DFT (PBEsol) gives the (11-20) surface plane of AlGaN<sub>2</sub> (P3m1, #156) (7.9 Å thin film) a mean distance to the nearest neighbour of 1.861 Å, a distance between the film's outermost nuclei of 6.399 Å and a shortest distance between two atoms of 1.796 Å. DFT-LDA predicts that a neutral Zr vacancy in C14 ZrAl2 (P63/mmc) (36-atom cell) has a density of states within about 0.4 eV of the Fermi level of 0.372 states/eV per atom. PBE+D4 predicts that Se (P3121) has a volume of 24.3 Å³ per atom. Experimentally, Se (P3121) has a volume of 27.10 Å³/atom (diffraction). DFT (PBEsol) predicts that the (110) surface plane of Heusler Co<sub>2</sub>FeGe (Fm-3m, #225) (4.0 Å thin film) (remark: doubtful) has a density of states within about 0.2 eV of the Fermi level of 0.910 states/eV per atom. r2SCAN meta-GGA predicts that Zn on the Ni site (Zn<sub>Ni</sub>) in NiPtSi<sub>2</sub> (Pmn2<sub>1</sub>, #31) (substituted fraction x = 1/8) has a density of states within about 0.4 eV of the Fermi level of 0.290 states/eV per atom. MACE-MPA-0 (machine-learned potential) predicts that a neutral Al vacancy (4-fold site) in Al2NP (P3m1) (36-atom cell, from the pure elements) has a formation energy of 2.61 eV. PBE+D3 gives the (0001) surface plane of ilmenite O<sub>3</sub>SnZn (18.7 Å thin film) an electron affinity of 4.90 eV. HSE06@PBE gives the (100) surface plane of AlAs<sub>2</sub>Ga<sub>2</sub>P (I-4m2, #119) (4.0 Å thin film) a calculated smallest direct gap of 2.435 eV. DFT (PBEsol) gives Te on the As site (Te<sub>As</sub>) in AsHMg<sub>2</sub> (P4/mmm, #123) (substituted fraction x = 1/8) a density of states within about 0.4 eV of the Fermi level of 0.066 states/eV per atom. DFT-LDA predicts that the (001) surface of WMo (P21/m) (5.2 Å film) has a density of states within about 0.2 eV of the Fermi level of 1.084 states/eV per atom. DFT (PBEsol) predicts that the (11-20) surface of RuIr (P-6m2) (8.1 Å film) has a surface energy of 3.75 J/m². DFT (PBEsol) predicts that Cd<sub>2</sub>Te<sub>5</sub>Zn<sub>3</sub> (I-4m2, #119) has a bulk modulus of 47 GPa. DFT (PBEsol) gives the neutral Hf vacancy (V<sub>Hf</sub>) (site 1 of 2) in GeHf<sub>3</sub>O<sub>8</sub> (P-4m2, #115) (pure-element reservoirs, 24-atom supercell) (remark: doubtful) a formation energy of 19.00 eV. DFT (PBEsol) gives the (110) surface of MgCu (P4mm) (8.8 Å film) a calculated band gap of 0.00 eV. DFT (PBEsol) predicts that a neutral Ge antisite on the Si site (Ge<sub>Si</sub>) in Ge<sub>4</sub>SiSn (P3m1, #156) (supercell size: 24 atoms) has a mean outward shift of the defect site's first shell of neighbours of 0.036 Å and a largest shift of a host atom of 0.041 Å. r2SCAN meta-GGA gives the (0001) surface plane of Cu<sub>2</sub>HfP<sub>2</sub> (P-3m1, #164) (18.3 Å thin film) a work function of 4.44 eV. WC gives the (001) surface plane of rock-salt BaO (Fm-3m, #225) (5.5 Å thin film) (remark: doubtful: it includes the strain energy of another functional's geometry) a surface energy of 0.29 J/m². DFT (PBE) predicts that the (11-20) surface plane of InN<sub>2</sub>Sc (R-3m, #166) (9.8 Å thin film) has an ionization potential of 4.01 eV. DFT (PBE) gives the (11-20) surface plane of delafossite CuLaO<sub>2</sub> (5.8 Å thin film) a mean distance to the nearest neighbour of 1.937 Å, a distance between the film's outermost nuclei of 3.641 Å and a shortest distance between two atoms of 1.804 Å. HSE06 hybrid DFT predicts that the (11-20) surface plane of AsIn<sub>2</sub>P (R3m, #160) (10.7 Å thin film) has an electron affinity of 3.98 eV. DFT (PBE) predicts that Cu on the Si site (Cu<sub>Si</sub>) (10-fold site) in CoNiSi<sub>4</sub> (R-3m, #166) (substituted fraction x = 1/16) has a lattice constant a of 3.808 Å, a lattice constant c of 18.73 Å, a mean distance from the doped site to its 10 nearest neighbours of 2.550 Å and a change in volume per atom of 0.551 %. optB88-vdW gives BaO<sub>6</sub>SrTiZr (Pmmm, #47) a mean electron effective mass of 0.59 electron masses. DFT (PBE) predicts that wurtzite CdTe (P6<sub>3</sub>mc, #186) has a formation energy of -0.46 eV per atom. In experiments on CdTe (F-43m), the formation enthalpy is -92.5 kJ/mol, or -0.479 eV/atom (single crystal, 298 K). DFT (PBEsol) gives Ta substituting for Zr in ZrTi5 (P-6m2) (1 in 4) a density of states within about 0.4 eV of the Fermi level of 1.229 states/eV per atom. DFT (PBEsol) predicts that the (10-10) surface of HfN (P63/mmc) (13.6 Å film) (remark: doubtful: it includes the strain energy of another functional's geometry) has a surface energy of 2.45 J/m². DFT (PBEsol) gives SrLaPd4As4 (C2/m) (remark: without LO-TO splitting) a highest zone-center phonon frequency of 229 cm⁻¹. DFT (PBE) predicts that Ta3AlC2 (P63/mmc) has a density of states within about 0.4 eV of the Fermi level of 0.203 states/eV per atom. DFT (PBE) predicts that the (010) surface plane of GeN<sub>2</sub>Sn (Ima2, #46) (7.8 Å thin film) has a surface energy of 0.93 J/m². PBE0@PBE predicts that a 2D slab of As<sub>2</sub>Te<sub>3</sub> (C2/m, #12) (1 ML) has a calculated smallest direct gap of 1.835 eV. Measurements on bulk As2Te3 (C2/m) find a band gap of 1.0 eV (298 K). DFT (PBE) gives Ge on the Al site (Ge<sub>Al</sub>) (next to 4 Ag and 8 Al) in AgAl<sub>3</sub> (C2/m, #12) (substituted fraction x = 1/27) a substitution energy of 0.39 eV. DFT (PBEsol) gives the (11-20) surface plane of AuCuSn<sub>2</sub> (P-3m1, #164) (8.5 Å thin film) a mean distance to the nearest neighbour of 2.656 Å, a distance between the film's outermost nuclei of 6.382 Å and a shortest distance between two atoms of 2.625 Å. DFT (PBEsol) predicts that Mo<sub>2</sub>TaW (Fm-3m, #225) (remark: doubtful: it includes the strain energy of another functional's geometry) has a formation energy of -0.13 eV per atom.